First-principles data

BaTiO3 (space group C2221), Pt substituting for Ti (site 1 of 2), 1 in 6 by DFT-PBEsol → computed largest energy gap near the Fermi level 1.660 eV, computed energy separation between the highest filled and lowest empty states 1.660 eV [measured: undoped BaTiO3 (phase not stated): band gap 3.41 eV (polycrystal, thermal gap extrapolated to 0 K from high-temperature redox enthalpies, high-temperature equilibrium conductivity)]
chalcopyrite CuBS<sub>2</sub>, rhenium replacing copper, x_Re = 10% by DFT-PBEsol (remark: doubtful) → computed largest energy gap near the Fermi level 0.293 eV [measured: undoped CuBS2 (I-42d): band gap 3.61 eV (powder, UV-Vis diffuse reflectance)]
MgS (magnesium sulfide) (space group Pmmn, orthorhombic), gold replacing magnesium (site 2 of 2), substituted fraction x = 1/24 by hybrid DFT (HSE06) → computed largest energy gap near the Fermi level 2.476 eV, computed energy separation between the highest filled and lowest empty states 1.213 eV, total magnetic moment per cell 1 μB, highest spin moment of any atom 0.309 μB
Rb<sub>3</sub>WO<sub>3</sub>F<sub>3</sub> (space group R3, rhombohedral), sulfur replacing oxygen, substituted fraction x = 1/9 by hybrid DFT (HSE06) → computed largest energy gap near the Fermi level 4.194 eV, computed energy separation between the highest filled and lowest empty states 4.194 eV
Sr<sub>2</sub>CuO<sub>2</sub>Br (space group R-3m, rhombohedral), tellurium replacing bromine, substituted fraction x = 1/4 by DFT-PBEsol → computed largest energy gap near the Fermi level 2.409 eV, computed energy separation between the highest filled and lowest empty states 0.000 eV
KMg<sub>4</sub>Sb<sub>3</sub> (potassium magnesium antimonide) (space group P4/mmm, tetragonal), neutral potassium vacancy defect, 32-atom supercell by hybrid DFT (HSE06) → computed largest energy gap near the Fermi level 1.274 eV, computed energy separation between the highest filled and lowest empty states 0.000 eV
rock-salt ScN (space group Fm-3m, cubic), ruthenium replacing scandium, substituted fraction x = 1/16 by rVV10 → computed largest energy gap near the Fermi level 0.692 eV, computed energy separation between the highest filled and lowest empty states 0.000 eV [measured: undoped ScN (Fm-3m): band gap 0.9 eV]
Sn<sub>3</sub>GeSi<sub>2</sub>N<sub>8</sub> (space group R3m, rhombohedral), neutral antisite tin on the silicon sublattice (4-fold site), 28-atom supercell by DFT (r2SCAN) → computed largest energy gap near the Fermi level 1.556 eV, computed energy separation between the highest filled and lowest empty states 1.556 eV
1T-SnSe<sub>2</sub>, hafnium replacing tin, x_Hf = 16.7% by r²SCAN+D3(BJ) → computed largest energy gap near the Fermi level 0.489 eV, computed energy separation between the highest filled and lowest empty states 0.489 eV [measured: SnSe2 (P-3m1): band gap 1.0 eV (n-type)]
LiNbO2 (space group P63/mmc), Al substituting for Nb, 1 in 8 by RS-DDH (remark: doubtful) → computed largest energy gap near the Fermi level 0.614 eV
Ag2CO3 (space group P-6) by DFT (r2SCAN) → computed largest energy gap near the Fermi level 0.795 eV, computed energy separation between the highest filled and lowest empty states 0.795 eV [measured: Ag2CO3 (monoclinic, P21/m): band gap 2.5 eV]
Mo<sub>2</sub>SSe<sub>2</sub>Te (space group P-6m2, hexagonal) by HISS → computed largest energy gap near the Fermi level 0.522 eV, computed energy separation between the highest filled and lowest empty states 0.522 eV
HfS<sub>3</sub> (hafnium sulfide) (space group P2<sub>1</sub>/m, monoclinic), ruthenium replacing sulfur (site 2 of 3), x_Ru = 8.33% by DFT-PBEsol (remark: doubtful: the run may have ended in a false, metastable or unconverged electronic or spin state) → computed largest energy gap near the Fermi level 0.321 eV, computed energy separation between the highest filled and lowest empty states 0.000 eV [measured: undoped HfS3 (monoclinic P2_1/m, P21/m): band gap 2.45 eV (single crystal, UV-VIS absorption)]
LaY<sub>11</sub>Ta<sub>4</sub>O<sub>28</sub> (lanthanum yttrium tantalum oxide) (space group C2/m, monoclinic) by DFT (r2SCAN) → computed largest energy gap near the Fermi level 4.109 eV, computed energy separation between the highest filled and lowest empty states 4.109 eV
MoOCl<sub>3</sub> (space group C2, monoclinic), neutral chlorine vacancy defect (site 1 of 3), 30-atom supercell by DFT (LDA) → computed largest energy gap near the Fermi level 1.401 eV, computed energy separation between the highest filled and lowest empty states 0.000 eV
CdTiO<sub>3</sub> (cadmium titanium oxide) (space group Pmc2<sub>1</sub>, orthorhombic) by r²SCAN+D3(BJ)-ATM → computed largest energy gap near the Fermi level 2.801 eV, computed energy separation between the highest filled and lowest empty states 2.801 eV [measured: CdTiO3 (phase not stated): band gap 2.8 eV]
SrCuF<sub>4</sub> (strontium copper fluoride) (space group I4/mcm, tetragonal), lithium replacing copper, substituted fraction x = 1/4 by DD-RSH-CAM (remark: doubtful) → computed largest energy gap near the Fermi level 4.512 eV
Bi<sub>2</sub>Se<sub>3</sub>O<sub>10</sub> (space group C2/c, monoclinic), antimony replacing bismuth, substituted fraction x = 1/4 by B3PW91 → computed largest energy gap near the Fermi level 5.237 eV, computed energy separation between the highest filled and lowest empty states 5.237 eV
chalcopyrite-type ZnSnP<sub>2</sub> by GW (G0W0@r²SCAN) → computed largest energy gap near the Fermi level 1.630 eV, computed energy separation between the highest filled and lowest empty states 1.630 eV [measured: band gap 1.66 eV]
Ba<sub>2</sub>CaPd<sub>3</sub>O<sub>6</sub> (barium calcium palladium oxide) (space group Fmmm, orthorhombic), strontium replacing barium (8-fold site), x_Sr = 25% by RS-DDH → computed largest energy gap near the Fermi level 3.344 eV, computed energy separation between the highest filled and lowest empty states 3.344 eV
AgCuGa<sub>2</sub>Se<sub>2</sub>Te<sub>2</sub> (space group C2, monoclinic) by hybrid DFT (HSE06) → computed largest energy gap near the Fermi level 1.221 eV, computed energy separation between the highest filled and lowest empty states 1.221 eV
PbSi<sub>2</sub>C<sub>3</sub> (space group P3m1, trigonal), boron replacing carbon (site 4 of 6), x_B = 5.56% by DFT-PBEsol → computed largest energy gap near the Fermi level 0.632 eV, computed energy separation between the highest filled and lowest empty states 0.000 eV
Y<sub>2</sub>ZnO<sub>4</sub> (yttrium zinc oxide) (space group C2/m, monoclinic), bismuth replacing yttrium (site 2 of 2), substituted fraction x = 1/8 by HISS → computed largest energy gap near the Fermi level 4.527 eV, computed energy separation between the highest filled and lowest empty states 4.527 eV
KCaCl<sub>3</sub> (potassium calcium chloride) (space group Cmcm, orthorhombic) by B3PW91 → computed largest energy gap near the Fermi level 7.050 eV, computed energy separation between the highest filled and lowest empty states 7.050 eV
ScGeNbO<sub>6</sub> (space group P4<sub>2</sub>nm, tetragonal), neutral oxygen vacancy defect (site 3 of 3), 36-atom supercell by DFT (r2SCAN) → computed largest energy gap near the Fermi level 2.050 eV, computed energy separation between the highest filled and lowest empty states 2.050 eV
Ba<sub>2</sub>MgB<sub>2</sub>O<sub>6</sub> (space group R-3m, rhombohedral), selenium replacing oxygen, substituted fraction x = 1/24 by HISS (remark: doubtful: the cell isn't fully relaxed) → computed largest energy gap near the Fermi level 5.861 eV, computed energy separation between the highest filled and lowest empty states 5.861 eV
CdAl<sub>4</sub>As<sub>4</sub>Se (space group R3m, rhombohedral), sulfur replacing arsenic (site 1 of 4), substituted fraction x = 1/16 by TASK → computed largest energy gap near the Fermi level 2.405 eV, computed energy separation between the highest filled and lowest empty states 0.000 eV
LiTiP2O7 (space group P21), As substituting for P (site 2 of 2), 1 in 8 by B3LYP (remark: doubtful) → computed largest energy gap near the Fermi level 2.181 eV
KB<sub>3</sub>H<sub>8</sub> (space group P2<sub>1</sub>/m, monoclinic) by rMS-RPBEl → computed largest energy gap near the Fermi level 6.883 eV, computed energy separation between the highest filled and lowest empty states 6.883 eV
KCdSbCl<sub>6</sub> (space group P312, trigonal) by DFT (r2SCAN) → computed largest energy gap near the Fermi level 3.753 eV, computed energy separation between the highest filled and lowest empty states 3.753 eV
NaScP<sub>2</sub>S<sub>6</sub> (space group Fdd2, orthorhombic), germanium replacing phosphorus, x_Ge = 25% by DFT (LDA) → computed largest energy gap near the Fermi level 2.144 eV, computed energy separation between the highest filled and lowest empty states 0.000 eV
KAgCl<sub>3</sub> (potassium silver chloride) (space group C2/c, monoclinic), neutral silver self-interstitial, 30-atom supercell by hybrid DFT (HSE06) → computed largest energy gap near the Fermi level 2.882 eV, computed energy separation between the highest filled and lowest empty states 0.000 eV, highest spin moment of any atom 0.314 μB